BaEuRu2Ir2Ge4 (C222)
functional: PBEsol
density: 10.24 g/cm3
mean nearest-neighbor separation: 2.613 angstrom
unit-cell parameter a: 5.990 angstrom
unit cell dimension b: 10.54 angstrom
c: 5.991 angstrom
mean Ba–neighbor distance (22 nearest neighbors): 3.557 angstrom

Ir2InSn (P4/mmm)
functional: r²SCAN
heat of formation: -0.06 eV per atom

AuInS2 (R-3m)
functional: PBEsol on HSE06 bands + spin-orbit coupling
hole mobility perpendicular to the c axis at 300 K: 21.26 cm²/Vs
mobility of holes in the c direction at 300 K: 47.70 cm²/Vs
longitudinal hole mobility μh (along the stress, T = 300 K): 47.70 cm²/Vs
μp (⊥ stress, avg., 300 K): 21.26 cm²/Vs

HgPbSn2Te4 (P2/m)
functional: PBEsol
remark: without LO-TO splitting
highest optical phonon frequency at Γ: 118 1/cm

TaSnSe2 (P-6m2), -2.25% uniaxial strain along [1-100]
functional: MACE-MPA-0 (machine-learned potential)
softest optical mode frequency at q = 0 (negative if unstable): 25.90 1/cm

zinc-blende GaSb, (111) plane strained biaxially by -1.2%
functional: LDA
volume: 27.6 Å3/atom

Sc3Pd2Ag (P4/mmm)
functional: SG4
mean density of states in a window of roughly ±0.2 eV centred on EF: 0.742 states/eV per atom

ZrPtO4 (I4_1md)
functional: HSEsol
theoretical band-gap energy: 2.79 eV

Na3Ba3AsSb2 (P-62m)
functional: HSE06
heat of formation: -0.99 eV per atom

Ti2SiSn (I-4m2), same cell size and shape as Ti2AlSn
functional: LDA
theoretical band-gap energy: 0.00 eV

InAlSe2Te (Cm), (001) plane strained biaxially by +1.6%
functional: LDA
mean density of states in a window of roughly ±0.2 eV centred on EF: 0.085 states/eV per atom

zinc-blende MgSe (F-43m), +2.4% biaxial strain in the (111) plane
functional: MACE-MPA-0 (machine-learned potential)
elastic strain energy: 8.715 meV per atom
average in-plane normal stress (+ tensile, − compressive): 2.086 GPa

arsenopyrite-type FeAsTe, uniaxial ε_[010] = -3%, ε⊥ = 0
functional: HISS
remark: without LO-TO splitting
highest optical phonon frequency at Γ: 372 1/cm

HZnOF (Pnma), +3% shear deformation between [100] and [010]
functional: r²SCAN
elastic strain energy: 0.938 meV per atom
σ_shear: 1.071 GPa

Ti4GaC2S (P-6m2)
functional: r²SCAN
heat of formation: -1.17 eV per atom

SrSnWO6 (P312)
functional: PET-OMat-S (machine-learned potential)
G_VRH: 38.88 GPa
E_Hill: 101.5 GPa
elastic constant C11: 201.8 GPa
elastic constant C12: 100.3 GPa
elastic constant C13: 47.81 GPa
elastic constant C33: 86.79 GPa

Mg2Sc2Ni (I4/mmm), (001) plane strained biaxially by +2%
functional: PBEsol
softest optical mode frequency at q = 0 (negative if unstable): 112.3 1/cm

tetragonal SiS2, (110) plane strained biaxially by +0.8%
functional: PET-OMAD-S+D3(BJ) (machine-learned potential)
volume: 20.4 Å3/atom
measured: unstrained SiS2 (I-42d): volume 21.34 Å³/atom (diffraction)

Ge5SSe2Te2 (R3m), (0001) plane strained biaxially by +2%
functional: PBEsol
volume: 23.5 Å3/atom

Be2SnGeP4 (I-4)
functional: WC
remark: doubtful: it includes the strain energy of another functional's geometry
heat of formation: -0.25 eV per atom

wurtzite SiC, (11-20) plane strained biaxially by +1.5%
functional: GFN1-xTB (tight binding)
theoretical band-gap energy: 2.59 eV
measured: unstrained SiC (2H, P63mc): band gap 3.33 eV

CaMg5Sb4 (P-3m1)
functional: PET-OMAD-S (machine-learned potential)
elastic constant C44: 22.65 GPa
Poisson's ratio νH in the Hill approximation: 0.277
aggregate compressional wave velocity VP: 4.213 km s⁻¹
aggregate shear-wave velocity VS: 2.340 km s⁻¹
θD^el: 259.7 K

VTaAl6 (P4/mmm)
functional: r²SCAN
theoretical band-gap energy: 0.00 eV

Ti2VMo2 (R-3m)
functional: HSE06
compression modulus: 185 GPa